First-principles data

TaNbO5 in No. 10 by HSE06@PBE → calculated band gap 4.59 eV
Ni2CrGa3O8 in P1 by PBE+U → volume 10.8 Å³ per atom
PbCdTe2 in No. 166 by PBEsol → density of states within about 0.2 eV of the Fermi level 0.137 states/eV per atom
MoRe in No. 156 by PBE → density of states within about 0.2 eV of the Fermi level 1.130 states/eV per atom, mean Fermi velocity 3.691 10⁵ m/s
Ba2TiVS6 in P-3m1, +0.75% biaxial strain in the (0001) plane by PET-OMat-S (machine-learned potential) → volume 23.0 Å³ per atom
TiTaAl2 in No. 47, at 1.5 GPa by PBEsol → lowest optical phonon at the zone centre (negative if imaginary) 91.16 cm⁻¹
Lu2Sc2InGa2N7 in Imm2 by PBE (remark: doubtful: it includes the strain energy of another functional's geometry) → formation energy -0.93 eV per atom
1T-PtSe2 in P-3m1 by vdW-DF-C09 → volume 20.3 Å³ per atom [expt.: volume = 20.18 Å³/atom (diffraction)]
MoTaN2 in No. 194 by PBE → density of states within about 0.2 eV of the Fermi level 0.341 states/eV per atom
LiNbO3-type LiTaO3 by PET-OMAD-S+D3(BJ) (machine-learned potential) → volume 10.2 Å³ per atom [expt.: volume = 10.56 Å³/atom (diffraction)]
HfMo2N3 in No. 12, -1.6% [010] uniaxial strain by r2SCAN → volume 10.5 Å³ per atom
Ge3N2P2 in Pm by SevenNet-0 (machine-learned potential) → lowest optical phonon at the zone centre (negative if imaginary) 34.32 cm⁻¹
Pt3Cd3Ga2 in Pmm2, at 8 GPa by PBEsol → lattice constant a 4.360 Å, lattice constant b 5.643 Å, lattice constant c 5.104 Å, density 14.04 g/cm³, mean distance to the nearest neighbour 2.726 Å, shortest distance from Cd to its first shell of neighbours 2.737 Å
Ge3Si in No. 12, +1% [001] uniaxial strain by Tersoff (force field) → volume 22.1 Å³ per atom
MgCuO2 in P-6m2 by PBEsol → density of states within about 0.2 eV of the Fermi level 0.449 states/eV per atom, mean Fermi velocity 2.953 10⁵ m/s
Na3As-type Na3Sb, at 0.5 GPa by GW (G0W0 from PBE) → calculated smallest direct gap 0.995 eV [expt.: Na3Sb (α, P63/mmc) at ambient pressure: band gap = 1.1 eV]